Simulation summary

RbCaBr3 (rubidium calcium tribromide) (Pnma)
functional: r²SCAN
V/N: 35.1 A^3/atom

CaNi2C (P6422), double counting: fixed, kelvin: 600
functional: PBEsol+DMFT at 600 K with a fixed double counting, paramagnetic
band gap of the paramagnetic state from DMFT: 0.0 eV
DFT+DMFT mass enhancement factor: 1.2
Sommerfeld constant per formula unit calculated within DMFT: 3.2 mJ/(mol K²)
maximum persistent local magnetic moment along one axis in the paramagnetic state (DMFT): 0.0 μ_B
largest equal-time local moment along one axis in DMFT: 1.00 μ_B

Zn3FeSe3S (Pmm2)
functional: r²SCAN
theoretical density: 4.94 g cm⁻³
energy relative to competing phases: 40 meV/atom
atomization energy per atom: 3.19 eV atom⁻¹

Fe2LiNaTe4 (I-42m)
functional: HSE
calculated E_g (direct): 1.28 eV

Se2TlY (R-3m)
functional: HSE
formation energy from the elements: -1.57 eV atom⁻¹

ClEuHO (P63mc)
functional: r2SCAN+rVV10
V/N: 17.6 A^3/atom

CsAlI4 (I41/a)
functional: r2SCAN+rVV10
V/N: 47.0 A^3/atom

IrLi4O4 (Pmmm), transition: Néel
functional: r2SCAN linear response
θ_CW (linear response): -467 K
magnon bandwidth from linear-response theory: 201 meV
magnon velocity from linear response: 112.4 km/s

AgCuF6Tl2 (Fm-3m)
functional: r²SCAN
μ_0M_s: 0.00 T

As2MnY (P21/m)
functional: r²SCAN
maximum atomic magnetic moment μ_max: 3.68 μ_B
μ_0M_s: 0.00 T
magnitude of the spin polarization at the Fermi level: 0.0 %
energetic preference for ferromagnetism over the lowest-lying alternative ordering: -30 meV per magnetic atom

BaCaN4Ti2 (P4mm)
functional: HSE
V/N: 14.7 A^3/atom

SrHf(BO3)2 (R-3)
functional: r2SCAN+U
V/N: 12.1 A^3/atom

B6LuTi2 (P6/mmm)
functional: r²SCAN
magnetic moment per atom: 0.00 μB per atom

Ni7O8 (P4/mmm)
functional: r2SCAN+U+rVV10
theoretical density: 6.39 g cm⁻³
energy relative to competing phases: 65 meV/atom
Fermi-level density of states: 0.42 per eV per atom

O6SSc2 (P-4)
functional: r²SCAN
calculated E_g (direct): 4.60 eV

Bi2Cs3La (Ibam)
functional: r2SCAN+rVV10
theoretical density: 4.89 g cm⁻³
energy relative to competing phases: 63 meV/atom
atomization energy per atom: 2.67 eV atom⁻¹

WOCl4 (I4)
functional: r2SCAN+rVV10
theoretical density: 4.09 g cm⁻³
energy relative to competing phases: -37 meV/atom
atomization energy per atom: 4.19 eV atom⁻¹
measured: density = 3.95 g/cm³ (tetragonal)

Lu3CuSiS7 (P63)
functional: r²SCAN
high-frequency dielectric constant ε_∞ (r2SCAN): 6.96

AgFSrTe (P4/nmm), start: r²SCAN
functional: G0W0 from r2SCAN
minimum direct G0W0 band gap (r2SCAN starting point): 2.58 eV
E_g,dir − E_g (G0W0 on r2SCAN): 0.00 eV

α-cuprous aluminum chloride
functional: an optimally tuned hybrid with spin-orbit coupling
calculated E_g: 6.16 eV
measured: optical gap = 4.39 eV (powder, diffuse reflectance)

AcOs4P4Y (P4/mmm)
functional: r²SCAN
V/N: 17.4 A^3/atom

Fe6GaInSn2 (R3m)
functional: r²SCAN
formation energy from the elements: 0.05 eV atom⁻¹

CoNa3O3 (P-1)
functional: r²SCAN
V/N: 13.5 A^3/atom
measured: volume = 13.78 Å³/atom (diffraction)

F6PtSr (R-3m)
functional: r²SCAN
theoretical density: 6.19 g cm⁻³
atomization energy per atom: 4.22 eV atom⁻¹